{"compound": "CuPt-ordered AlInP2", "system": "lead-for-indium substitution, on 1 of 7 sublattice sites", "method": "SevenNet-0 (machine-learned potential)", "ΔE_sub [eV]": 1.18}
{"compound": "trigonal Al2InAs2P", "space_group": "P3m1", "system": "neutral indium-on-phosphorus antisite defect, supercell of 54 atoms", "method": "DFT (LDA)", "remark": "doubtful", "total magnetic moment per cell [μ_B]": 0.500, "highest spin magnetic moment among all atomic sites [μ_B]": 0.041}
{"compound": "rhombohedral BiSbSeTe2", "space_group": "R3m", "system": "isolated sheet, 1 layer thick", "method": "r²SCAN+D4", "remark": "doubtful", "electron affinity (EA) [eV]": 4.23}
{"compound": "tetragonal aluminium antimonide", "space_group": "I-4m2", "system": "(100)-oriented surface, 5.5 Å slab", "method": "DFT-r2SCAN", "remark": "doubtful: it includes the strain energy of another functional's geometry", "γ_surf [J/m^2]": 0.28}
{"compound": "monoclinic GaIn2As2Sb", "space_group": "Cm", "method": "DFT-PBEsol", "lowest q = 0 optical phonon frequency ν_opt (minus sign if imaginary) [cm-1]": 42.45}
{"compound": "monoclinic Zn2Mg2HF7", "space_group": "Cm", "method": "RPBE", "remark": "doubtful: it includes the strain energy of another functional's geometry", "alloy formation enthalpy from the P-421m parent compounds MgZnF4 and MgZnH4 [meV atom⁻¹]": -21.21}
{"compound": "monoclinic AlGa4As4Sb", "space_group": "Cm", "system": "(010)-oriented surface, 8.2 Å slab", "method": "DFT-PBE", "electron affinity (EA) [eV]": 3.83}
{"compound": "monoclinic Cd2ZnMg3O6", "space_group": "Pm", "method": "DFT-PBEsol", "formation energy per atom [eV per atom]": -1.88}
{"compound": "Ni", "space_group": "Fm-3m", "experiment": "saturation moment per atom 0.61 μB (fcc)", "method": "DFT-PBEsol", "magnetic moment per atom [μB/atom]": 0.63}
{"compound": "trigonal AlZrN2", "space_group": "P-3m1", "system": "(10-10)-oriented surface, 5.2 Å slab", "method": "DFT-PBE", "average nearest-neighbor distance ⟨d_NN⟩ [Å]": 2.033, "film thickness t from the outermost nuclear positions [Å]": 3.698, "minimum distance between any two atoms [Å]": 1.984}
{"compound": "hexagonal tungsten mononitride", "space_group": "P-6m2", "system": "(11-20)-oriented surface, 8.6 Å slab", "method": "DFT-PBE", "average nearest-neighbor distance ⟨d_NN⟩ [Å]": 2.141, "film thickness t from the outermost nuclear positions [Å]": 7.045, "minimum distance between any two atoms [Å]": 2.101}
{"compound": "AlIn7O12", "space_group": "P1", "method": "MACE-MPA-0+D3(BJ) (machine-learned potential)", "transverse wave speed c_T in a polycrystalline solid [km/s]": 3.184, "Θ_D (elastic) [K]": 463.7}
{"compound": "orthorhombic AlGaSb2", "space_group": "Pmc2_1", "system": "(010)-oriented surface, 22.7 Å slab", "method": "HSE06@PBE", "theoretical smallest valence-to-conduction band gap at the same k-point [eV]": 1.129}
{"compound": "rhombohedral GaBP2", "space_group": "R3m", "system": "silicon-for-gallium substitution, +1% biaxial strain in the (0001) plane (cubic {111}), 1 in 7 substituted", "method": "DFT-PBE", "remark": "doubtful", "ΔE_sub [eV]": 0.68}
{"compound": "hexagonal InAlO3", "space_group": "P6_3/mmc", "system": "(10-10)-oriented surface, 8.5 Å slab", "method": "DFT-r2SCAN", "electron affinity (EA) [eV]": 3.93}
{"compound": "tetragonal Mg2SSe", "space_group": "P-4m2", "method": "DFT-PBEsol", "static relative permittivity": 7.0}
{"compound": "orthorhombic Al2PAs", "space_group": "Pmn2_1", "system": "neutral arsenic-on-phosphorus antisite defect, 32-atom cell, μ_i = μ_i(pure element)", "method": "PBEsol+D3(BJ)", "remark": "doubtful: it includes the strain energy of another functional's geometry", "formation enthalpy [eV]": 0.27}
{"compound": "B1 magnesium monoxide", "system": "(001)-oriented surface, 8.4 Å slab", "method": "DFT-r2SCAN", "average nearest-neighbor distance ⟨d_NN⟩ [Å]": 2.090, "film thickness t from the outermost nuclear positions [Å]": 6.345, "minimum distance between any two atoms [Å]": 2.082}
{"compound": "orthorhombic NbVO4", "space_group": "Imm2", "method": "DFT-PBEsol", "remark": "doubtful", "electronic DOS in a window of about ±0.2 eV centered on the Fermi energy [states/eV per atom]": 0.218, "spin polarization near the Fermi level [%]": 85.60}
{"compound": "monoclinic Si5C4Ge", "space_group": "Cm", "system": "neutral silicon vacancy defect (next to 3 C), 30-atom cell, μ_i = μ_i(pure element)", "method": "DFT-PBE", "formation enthalpy [eV]": 0.70}
{"compound": "hexagonal tantalum(IV) selenide", "space_group": "P6_3/mmc", "experiment": "volume 21.58 Å³/atom (diffraction)", "method": "optB88-vdW", "volume per atom [A^3/atom]": 23.0}
{"compound": "alpha-cristobalite SiO2", "space_group": "P41212", "system": "neutral Si vacancy, 24-atom cell, Si-rich", "method": "MACE-MPA-0 (machine-learned potential)", "formation enthalpy [eV]": 15.99}
{"compound": "triclinic SnGe2CSi8", "space_group": "P1", "method": "DFT-r2SCAN", "alloy formation enthalpy from the P-1 parent compounds SnGeSi4 and GeCSi4 [meV atom⁻¹]": 107.5}
{"compound": "trigonal Ni9PtFe2", "space_group": "P-3m1", "system": "(0001)-oriented surface, 6.2 Å slab", "method": "DFT-PBE", "average nearest-neighbor distance ⟨d_NN⟩ [Å]": 2.519, "film thickness t from the outermost nuclear positions [Å]": 4.134, "minimum distance between any two atoms [Å]": 2.510}